* CrSi (space group P213), +2% biaxial strain in the (001) plane: r²SCAN atomic volume 12 Å^3/atom; vs expt.: unstrained CrSi (P213): volume 12.33 Å³/atom (diffraction)
* WMoN2 (space group Pmm2): MACE-MPA-0 (machine-learned potential) atomic volume 10 Å^3/atom
* Ni₂LaGe₂ (space group I4/mmm, no. 139): PET-OMAD-S (machine-learned potential) atomic volume 17 Å^3/atom
* TiCl4 (space group P2/c): LDA atomic volume 22 Å^3/atom; vs expt.: TiCl4 (P21/c): volume 29.62 Å³/atom (150 K, diffraction)
* Cu₅Mo (space group Cm, no. 8): PET-OMat-S (machine-learned potential) atomic volume 13 Å^3/atom
* Cr₂YBaO₆ (space group P-1, no. 2): PBE+U atomic volume 12 Å^3/atom
* LiKS₂ (space group P3m1, no. 156): SevenNet-0+D3(BJ) (machine-learned potential) atomic volume 24 Å^3/atom
* Ruddlesden-Popper strontium orthostannate (space group I4/mmm, no. 139), (001) biaxial strain, ε = -1%: r²SCAN atomic volume 15 Å^3/atom
* W2Co3Ag (space group R-3m): GGA-PBE atomic volume 13 Å^3/atom
* Al₄In₂N₃As₃ (space group Cm, no. 8): GGA-PBEsol atomic volume 17 Å^3/atom
* Zn₂MgO₃ (space group P-3m1, no. 164), under 9 GPa pressure: PET-MAD-S 1.6 (machine-learned potential) atomic volume 9 Å^3/atom
* Ga₂La (space group P6/mmm, no. 191), (0001) biaxial strain, ε = +1%: revPBE+D3(BJ) atomic volume 23 Å^3/atom; vs expt.: unstrained Ga2La (P6/mmm): volume 23.71 Å³/atom (diffraction)
* YLuV2O8 (space group I-4m2): PET-OMAD-S+D3(BJ) (machine-learned potential) atomic volume 13 Å^3/atom
* cubic potassium hexachlorohafnate: PET-OMat-S+D3(BJ) (machine-learned potential) atomic volume 27 Å^3/atom
* Fe8Co5Pd3 (space group Cmm2), -3% biaxial strain in the (001) plane: GGA-PBE atomic volume 12 Å^3/atom
* Zn₂CaP₂ (space group P-3m1, no. 164), (10-10) biaxial strain, ε = +1.5%: MACE-MPA-0+D3(BJ) (machine-learned potential) atomic volume 19 Å^3/atom; vs expt.: unstrained Zn2CaP2 (P-3m1): volume 19.31 Å³/atom (diffraction)
* copper (space group Fm-3m, no. 225): WC atomic volume 11 Å^3/atom; vs expt.: volume 11.81 Å³/atom (diffraction)
* HfZr3Ru2N6 (space group P-3m1): GGA-PBEsol atomic volume 11 Å^3/atom
* Pt₂BaS₃ (space group P4₁2₁2, no. 92), (001) biaxial strain, ε = +1.6%: PET-OMAD-S (machine-learned potential) atomic volume 24 Å^3/atom; vs expt.: unstrained Pt2BaS3 (P41212): volume 23.55 Å³/atom (diffraction)
* zinc-blende ZnS (space group F-43m), -2.4% biaxial strain in the (001) plane: LDA atomic volume 18 Å^3/atom; vs expt.: unstrained ZnS (F-43m): volume 19.84 Å³/atom (diffraction)
* NiSi2 (space group Fm-3m), at 4 GPa: GGA-PBE atomic volume 13 Å^3/atom; vs expt.: NiSi2 (Fm-3m) at ambient pressure: volume 13.17 Å³/atom (diffraction)
* GaCuSTe (space group Aem2, no. 39): GGA-PBE atomic volume 24 Å^3/atom
* WVN₂ (space group Pmm2, no. 25), uniaxial strain ε = -0.8% along [001]: PBE+rVV10L atomic volume 9 Å^3/atom
* Zr₃HfSe₈ (space group C2/m, no. 12): GGA-PBEsol atomic volume 21 Å^3/atom
* SnTiPb₂O₆ (space group P4/mmm, no. 123), under 3 GPa pressure: GGA-PBE atomic volume 13 Å^3/atom
* InYN₂ (space group P4/mmm, no. 123), uniaxial strain ε = +1% along [110]: PET-MAD-S 1.6 (machine-learned potential) atomic volume 14 Å^3/atom
* wurtzite indium phosphide (space group P6₃mc, no. 186), uniaxial strain ε = +0.8% along [1-100]: GFN1-xTB (tight binding) atomic volume 27 Å^3/atom; vs expt.: unstrained InP (F-43m): volume 25.41 Å³/atom (diffraction)
* B2 AlPd, (110) biaxial strain, ε = -0.5%: MACE-MPA-0 (machine-learned potential) atomic volume 14 Å^3/atom
* Ni₃Pt₃FeMn (space group P-4m2, no. 115), (001) biaxial strain, ε = +1.5%: GGA-PBE atomic volume 13 Å^3/atom
* V₃CuNa₃O₈ (space group P-1, no. 2): PBE+U atomic volume 11 Å^3/atom
* rock-salt ytterbium monoxide: SevenNet-0 (machine-learned potential) atomic volume 13 Å^3/atom; vs expt.: volume 14.35 Å³/atom (diffraction)
* HfSn2S6 (space group C2/m): PBE+D3(BJ) atomic volume 22 Å^3/atom